crystal & symmetry & case & observed & method & remark & result \\
\hline
BaSrCd4P4 & C2/m & - & - & r2SCAN & - & calculated largest energy gap near the Fermi level 1.174 eV; calculated gap between the highest occupied and lowest unoccupied levels 1.174 eV \\
Zn$_5$MgO$_6$ & #157 & - & - & SCAN & - & calculated largest energy gap near the Fermi level 1.593 eV; calculated gap between the highest occupied and lowest unoccupied levels 1.593 eV \\
InSc$_2$YN$_4$ & #139 & C$_\text{N}$ (next to 1 In, 4 Sc and 1 Y), 1 in every 16 substituted & - & PBEsol & - & calculated largest energy gap near the Fermi level 0.262 eV; calculated gap between the highest occupied and lowest unoccupied levels 0.000 eV \\
WHfLi$_2$O$_6$ & #146 & neutral Li$_\text{i}$, supercell of 40 atoms & - & PBE & - & calculated largest energy gap near the Fermi level 2.951 eV; calculated gap between the highest occupied and lowest unoccupied levels 0.000 eV \\
Al$_5$GaP$_6$ & #8 & - & - & HSE06 & - & calculated largest energy gap near the Fermi level 2.764 eV; calculated gap between the highest occupied and lowest unoccupied levels 2.764 eV \\
ZnCd$_3$Mg$_2$Te$_6$ & #21 & Sb$_\text{Te}$ (next to 2 Cd, 1 Mg and 1 Zn), doped with 8.33% antimony & - & HSE06 & - & calculated largest energy gap near the Fermi level 1.185 eV; calculated gap between the highest occupied and lowest unoccupied levels 0.144 eV; largest local magnetic moment (spin contribution) 0.258 Bohr magnetons \\
ZrHf$_3$O$_8$ & #121 & neutral V$_\text{O}$ (next to 2 Hf), supercell of 24 atoms & - & PBE0 & - & calculated largest energy gap near the Fermi level 3.192 eV; calculated gap between the highest occupied and lowest unoccupied levels 2.774 eV \\
GaInO$_3$ & #148 & - & GaInO3 (β-Ga2O3 type, C2/m): band gap = 3.3 eV (approximate) & HSE06@PBE & - & calculated largest energy gap near the Fermi level 2.980 eV; calculated gap between the highest occupied and lowest unoccupied levels 2.980 eV \\
KBiF6 & P42/mcm & - & - & HSE06@PBE & doubtful & calculated largest energy gap near the Fermi level 5.226 eV \\
Rb2PtI6 & Fm-3m & - & band gap = 1.33 eV (powder) & PBEsol & - & calculated largest energy gap near the Fermi level 0.233 eV; calculated gap between the highest occupied and lowest unoccupied levels 0.233 eV \\
CaBaF$_2$Cl$_2$ & #99 & - & - & PBEsol0 & - & calculated largest energy gap near the Fermi level 7.078 eV; calculated gap between the highest occupied and lowest unoccupied levels 7.078 eV \\
AlGaO$_3$ & #155 & - & AlGaO3 (alloy, R-3c): band gap = 6.45 eV (film, XPS energy-loss onset) & PBEsol & - & calculated largest energy gap near the Fermi level 4.029 eV; calculated gap between the highest occupied and lowest unoccupied levels 4.029 eV \\
Mg$_2$GeSiN$_4$ & #4 & Al$_\text{Mg}$ (site 1 of 2), 1 in every 8 substituted & - & PBEsol & - & calculated largest energy gap near the Fermi level 3.051 eV; calculated gap between the highest occupied and lowest unoccupied levels 0.000 eV \\
B$_2$AlAsSb$_2$ & #156 & neutral V$_\text{Al}$, supercell of 24 atoms & - & PBE & - & calculated largest energy gap near the Fermi level 0.444 eV; calculated gap between the highest occupied and lowest unoccupied levels 0.000 eV \\
HfGeTe$_4$ & #36 & neutral V$_\text{Te}$ (site 2 of 4), supercell of 36 atoms & undoped HfGeTe4 (Cmc21): optical gap = 0.6 eV (assuming an indirect gap, at room temperature, from a Tauc plot of absorption) & PBE+D3(BJ) & - & calculated largest energy gap near the Fermi level 0.380 eV; calculated gap between the highest occupied and lowest unoccupied levels 0.380 eV \\
GeSi$_5$N$_8$ & #6 & neutral V$_\text{N}$ (site 1 of 8), supercell of 28 atoms & - & PBE & - & calculated largest energy gap near the Fermi level 1.414 eV; calculated gap between the highest occupied and lowest unoccupied levels 0.186 eV \\